Computed values

corundum-type In2O3, biaxial ε∥ = -2%, (0001) plane by PET-OMat-S (machine-learned potential) → V/N 13.0 Å³ per atom; vs measured: unstrained In2O3 (R-3c): volume = 12.61 Å³/atom (diffraction)
Mg7S6Se (Imm2, no. 44) by PBEsol → harmonic mean of the directional hole effective masses 0.799 m_e
Zr6CoAl2 (P-62m) by PET-OMat-S (machine-learned potential) → V/N 20.2 Å³ per atom
TaMoSb2Cl2 (P-6m2, no. 187) by LDA → D(E) averaged from about 0.2 eV below to about 0.2 eV above EF 0.573 states/eV per atom
ordered W0.5Mo0.5SSe (P3m1, no. 156), biaxial ε∥ = -0.5%, (0001) plane by optB88-vdW → conduction-band effective mass 0.50 m_e
Mn2CoNiP2 (Pmn2_1, no. 31), biaxial ε∥ = +3%, (001) plane by MACE-MPA-0 (machine-learned potential) → ΔE vs. the undeformed cell 15.55 meV atom⁻¹, average in-plane stress (tensile positive) 6.800 GPa
MgAl2As2 (R-3m, no. 166) by r²SCAN → formation energy -0.48 eV per atom
InTe (Pm-3m, no. 221) by LDA → average band velocity magnitude at EF 8.106 10⁵ m/s
Sc2InN3 (P-3m1, no. 164), P = 3 GPa by PBE → calculated bandgap 1.03 eV
RuGe (Pm-3m, no. 221) by PBE → V/N 14.0 Å³ per atom
ordered PbTi0.5Zr0.5O3 (Pmm2, no. 25) by PBE → ρ 7.480 g/cm^3, average nearest-neighbor distance ⟨dNN⟩ 2.039 angstrom, unit cell dimension a 4.022 angstrom, unit cell dimension b 7.965 angstrom, c lattice constant 4.500 angstrom, mean distance between the zirconium site and the 6 closest atoms 2.147 angstrom
AlSbNP (P3m1, no. 156) by rev-vdW-DF2 → unit cell dimension a 3.328 angstrom, c lattice constant 8.121 angstrom, ρ 4.130 g/cm^3, average nearest-neighbor distance ⟨dNN⟩ 2.221 angstrom
RbAlVO4 (Cm, no. 8) by PBE+U → V/N 17.7 Å³ per atom
SrCaTi2O6 (Cmcm), +2% biaxial strain in the (001) plane by PBE → longest O–neighbour distance in the first coordination sphere 2.021 angstrom, lattice strain perpendicular to the (001) planes -1.340 %
ordered In0.75Ga0.25Se0.75S0.25 (P3m1, no. 156), biaxial ε∥ = +3%, (0001) plane by PBE+D3(BJ) → V/N 28.3 Å³ per atom
Cu2ZrSiO6 (R3) by MACE-MPA-0 (machine-learned potential) → V/N 11.0 Å³ per atom
TaWMo2S8 (Pmm2, no. 25), +0.8% strain applied along the [001] axis by PBE+D3(BJ) → V/N 17.7 Å³ per atom
ordered Sn0.5Si0.5O2 (Cmmm, no. 65), uniaxially strained by +1.6% along [100], zero transverse strain by CHGNet 0.3.0 (machine-learned potential) → ΔE vs. the undeformed cell 3.600 meV atom⁻¹, uniaxial stress (tension positive) 6.912 GPa
ZrTaSi2 (Pmc2_1, no. 26) by revTPSS → D(E) averaged from about 0.2 eV below to about 0.2 eV above EF 0.412 states/eV per atom
RuFeBr6, freestanding sheet, both in-plane lattice constants changed by +1.6% by PBEsol (remark: doubtful) → total magnetic moment per atom 0.48 Bohr magnetons per atom
RuRh2CoAl4 (P4mm, no. 99) by PBEsol → V/N 12.7 Å³ per atom
Ta2Nb3C2N3 (Amm2, no. 38) by r²SCAN → D(E) averaged from about 0.2 eV below to about 0.2 eV above EF 0.486 states/eV per atom
MgHg3Zn4S8 (Pm), +1.5% uniaxial strain along [100] by LDA → harmonic mean of the directional hole effective masses 0.261 m_e
GeBi2Te4, freestanding sheet by PBEsol → unit cell dimension a 4.288 angstrom, average nearest-neighbor distance ⟨dNN⟩ 3.005 angstrom, thickness t measured between outermost atomic centres 10.95 angstrom